Simulation summary

| crystal | symmetry | case | theory | remark | result | measured |
|---|---|---|---|---|---|---|
| orthorhombic CaVO3 | Pnma | at 2 GPa | DFT (r2SCAN) | - | longest distance from Ca to its first shell of neighbours 2.611 Å; change in volume -1.000 % | - |
| MnCoZn4 | Immm | on the lattice of MnRuZn4 | hybrid DFT (HSE06) | - | net moment 0.97 μB per atom | - |
| ReSnTeS2Se | Cm | - | DFT (LDA) | - | density of states within about 0.4 eV of the Fermi level 0.409 states/eV per atom | - |
| Ho2CN2O2 | P-3m1 | at 20 GPa | hybrid DFT (HSE06) | doubtful: the cells may be in different spin or electronic states, so their differences needn't come from the stated change | hole mass (harmonic mean over directions) 2.597 m_e; largest spin moment on one atom 3.928 μB | - |
| C4Cl4S3 | P-1 | at 2 GPa | HSE06+D3 | - | calculated band gap 2.96 eV | - |
| Mg6Co4ZnCdSi4 | Cm | - | DFT (r2SCAN) | - | density 4.593 g/cm³; mean distance to the nearest neighbour 2.484 Å; lattice constant a 18.93 Å; lattice constant b 3.983 Å; lattice constant c 6.916 Å; β of the conventional cell 111.4 ° | - |
| Y4PdAl3 | Pmm2 | - | PET-OMat-S (machine-learned potential) | - | bulk modulus 63 GPa | - |
| B11 TiAg | - | +0.8% uniaxial strain along [110] | LAK | - | calculated band gap 0.00 eV | - |
| GaS | R-3m | +2.4% uniaxial strain along [11-20] | DFT (LDA) | - | calculated band gap 1.16 eV | GaS (3-layer polytype, R-3m): band gap 2.55 eV (film, room-temperature photoluminescence) |
| CeSF | P4/nmm | -0.75% biaxial strain in the (001) plane | DFT (r2SCAN) | doubtful: the average over energy may be far from the value at the Fermi level itself, and can even change the other way | density of states within about 0.2 eV of the Fermi level 1.536 states/eV per atom | - |
| LaNiO2 | P4/mmm | +2.4% uniaxial strain along [001] | optPBE-vdW | - | net moment 0.04 μB per atom | - |
| Sr3Sc2O5Te | P4/mmm | - | SevenNet-l3i5 (machine-learned potential) | - | energy of formation -2.93 eV per atom | - |
| chalcopyrite AgGaSe2 | - | +2.25% shear strain between [001] and [110] | PET-OMat-S+D3(BJ) (machine-learned potential) | - | energy relative to the unstrained cell 0.763 meV/atom; shear stress 0.446 GPa | - |
| LiMgLa2Rh2Si4 | C222 | - | TM | doubtful: it includes the strain energy of another functional's geometry | energy of formation -0.77 eV per atom | - |
| GeSn6C | R3m | - | hybrid DFT (HSE06) | - | density of states within about 0.2 eV of the Fermi level 0.215 states/eV per atom | - |
| AuZn5 | P21/m | -0.75% biaxial strain in the (010) plane | DFT (r2SCAN) | - | volume 14.8 Å³ per atom | - |
| NpO2F2 | R-3m | +3% uniaxial strain along [11-20] | HISS | - | net moment 0.20 μB per atom | - |
| NiWO4 | P2/c | +1% biaxial strain in the (010) plane | DFT (PBEsol) | doubtful: the gap is so narrow that the bands may be inverted | hole mass (harmonic mean over directions) 1.519 m_e | - |
| Mg4Zn4Se7Te | P3m1 | - | GW (G0W0@r2SCAN) | - | calculated smallest direct gap 2.256 eV | - |
| ScTaC2 | Pmmn | - | SevenNet-0 (machine-learned potential) | - | volume 12.0 Å³ per atom | - |
| Rb2KHoF6 | I4/m | - | CAM-B3LYP | - | net moment 0.40 μB per atom | - |
| MgLaPd2 | R-3m | - | SCAN | - | calculated band gap 0.00 eV | - |
| MnCo2Sn | Fm-3m | - | DFT (LDA) | - | volume 12.4 Å³ per atom | volume 13.57 Å³/atom (diffraction) |
| Hf3TaSiGe | Ama2 | - | DFT (r2SCAN) | - | energy of formation -0.69 eV per atom | - |